First-principles data

Within r²SCAN+rVV10, rhombohedral ScBr3Cl6 in R-3 is found to have a G of 5.3 GPa and a Young's modulus of 12.8 GPa.

rhombohedral CdHfO3 (cadmium hafnate) in R3c was studied in r2SCAN, where its G equals 80 GPa and its Young's modulus equals 210 GPa.

HoTiTaO6 in Pna21 was studied in r2SCAN, where its G equals 102 GPa and its Young's modulus equals 261 GPa.

Within r2SCAN, rhombohedral CoNiBeSi in R-3m is found to have a G of 115.5 GPa and a Young's modulus of 294 GPa.

KPH2S4 in Fdd2 was studied in r²SCAN+rVV10, where its G equals 5.7 GPa and its Young's modulus equals 14.9 GPa.

Within r2SCAN, tetragonal LiAlSiS4 in I-4 is found to have a G of 20.4 GPa and a Young's modulus of 51.9 GPa.

ScCoC2 in Amm2 was studied in r2SCAN, where its G equals 103.2 GPa and its Young's modulus equals 263 GPa.

hexagonal RbNaO in P63/mmc was studied in r²SCAN+rVV10, where its G equals 21 GPa and its Young's modulus equals 53 GPa.

When Si2ON2 (Cmc21) is measured, the shear modulus is 92 GPa (ceramic, hot-pressed) and the Young's modulus is 230 GPa (ceramic, extrapolated to zero porosity, MgO additive, ultrasonic phase comparison). sinoite (disilicon dinitride oxide) was studied in r2SCAN, where its G equals 102 GPa and its Young's modulus equals 244 GPa.

Within r2SCAN, NaBiO3 in Pnma is found to have a G of 69 GPa and a Young's modulus of 169 GPa.

Within r2SCAN, monoclinic ordered RuIn0.5Ga1.5 in C2 is found to have a G of 70 GPa and a Young's modulus of 185 GPa.

tetragonal Li2ZnI4 (lithium zinc iodide) in I-4 was studied in r²SCAN+rVV10, where its G equals 7.1 GPa and its Young's modulus equals 18.4 GPa.

YOs3B2 in P6/mmm was studied in PBEsol, where its G equals 137 GPa and its Young's modulus equals 352 GPa.

In experiments on BN (F-43m), the shear modulus is 405 GPa (cubic, polycrystal, 298 K) and the Young's modulus is 850 GPa (cubic, ceramic, 298 K). Within r2SCAN, BN in F-43m is found to have a G of 403 GPa and a Young's modulus of 901 GPa.

monoclinic Dy2OS2 in P21/c was studied in r2SCAN, where its G equals 48 GPa and its Young's modulus equals 124 GPa.

cubic Na3LaS3 in I4132 was studied in r2SCAN, where its G equals 13.8 GPa and its Young's modulus equals 34.3 GPa.

PrSn3 in Pm-3m was studied in r2SCAN, where its G equals 21 GPa and its Young's modulus equals 56 GPa.

double perovskite Ba2CaMoO6 was studied in r²SCAN+rVV10, where its G equals 72 GPa and its Young's modulus equals 181 GPa.

Within vdW-DF-cx, Tl3(BH4)Cl2 in P3m1 is found to have a G of 5.8 GPa and a Young's modulus of 15.8 GPa.

Na2TeO3 in Cc was studied in r2SCAN, where its G equals 21.8 GPa and its Young's modulus equals 54.9 GPa.

Within r2SCAN, orthorhombic TaNiSi in Pnma is found to have a G of 108 GPa and a Young's modulus of 281 GPa.

tetragonal SrAl2Te4 in I422 was studied in r²SCAN+rVV10, where its G equals 18.1 GPa and its Young's modulus equals 45 GPa.

monoclinic RbHClF in Cm was studied in r2SCAN, where its G equals 4.5 GPa and its Young's modulus equals 12.1 GPa.

Within r2SCAN, ReAuP4 in C2/m (no spin) is found to have a G of 82.8 GPa and a Young's modulus of 208 GPa.

In the lab, LiCoO2 (R-3m) shows a shear modulus of 80 GPa (pulse-echo ultrasound) and a Young's modulus of 198 GPa (pulse-echo ultrasound). layered lithium cobalt oxide was studied in r²SCAN+U, where its G equals 105 GPa and its Young's modulus equals 260 GPa.

monoclinic Dy3Sc2S6 in C2/m was studied in PBEsol, where its G equals 53 GPa and its Young's modulus equals 131 GPa.

Within r2SCAN, hexagonal YbAg5 in P6/mmm is found to have a G of 29 GPa and a Young's modulus of 77 GPa.

Within r2SCAN, perovskite BiRhO3 is found to have a G of 68 GPa and a Young's modulus of 182 GPa.

Within r²SCAN+U, cubic Pb2CoTaO6 in Fm-3m is found to have a G of 106 GPa and a Young's modulus of 269 GPa.

RbCaI3 in R-3 was studied in r²SCAN+rVV10, where its G equals 3.9 GPa and its Young's modulus equals 10.7 GPa.

orthorhombic TiW2B4 in Immm was studied in PBEsol, where its G equals 232 GPa and its Young's modulus equals 563 GPa.

Within r²SCAN+rVV10, tetragonal Cs2HgI2F2 in I4/mmm is found to have a G of 7.4 GPa and a Young's modulus of 19.8 GPa.